## Cu3MnSb2 (P4mm)
MACE-MPA-0 (machine-learned potential) results
incompressibility: 70 GPa

## In2AuP3 (No. 156)
GGA-PBEsol results
incompressibility: 74 GPa

## L12 Pt3Ga
GGA-PBEsol results
incompressibility: 250 GPa

## Fe2PtNi (No. 65)
SevenNet-0 (machine-learned potential) results
incompressibility: 112 GPa

## ScZn2 (No. 139)
PET-OMAD-S (machine-learned potential) results
incompressibility: 79 GPa

## Sn2GeSi5 (P3m1)
PET-MAD-S 1.6 (machine-learned potential) results
incompressibility: 68 GPa

## zinc blende Sn0.5Ge0.5
WC results
incompressibility: 52 GPa

## BaSr2Nb3O9 (No. 164)
AM05 results
incompressibility: 187 GPa

## delta-iron monoselenide
GGA-PBE results
incompressibility: 78 GPa
observed: FeSe (tetragonal, P4/nmm): bulk modulus 30 GPa (high-pressure X-ray diffraction)

## MgCoO2 (No. 31)
PET-OMat-S (machine-learned potential) results
incompressibility: 124 GPa

## ordered In0.75Sc0.25N (No. 6), on the lattice of In3AlN4
PET-OMat-S (machine-learned potential) results
incompressibility: 171 GPa

## Au10InBi (No. 5)
PET-OMat-S (machine-learned potential) results
incompressibility: 110 GPa

## MnFe6Pt (No. 123)
MACE-MPA-0 (machine-learned potential) results
incompressibility: 131 GPa

## Ca6AuSiN2 (No. 225)
r2SCAN meta-GGA results
incompressibility: 61 GPa

## PtIrGe (No. 216)
PET-OMat-S (machine-learned potential) results
incompressibility: 200 GPa

## zinc tin trioxide (No. 155)
GGA-PBE results
incompressibility: 152 GPa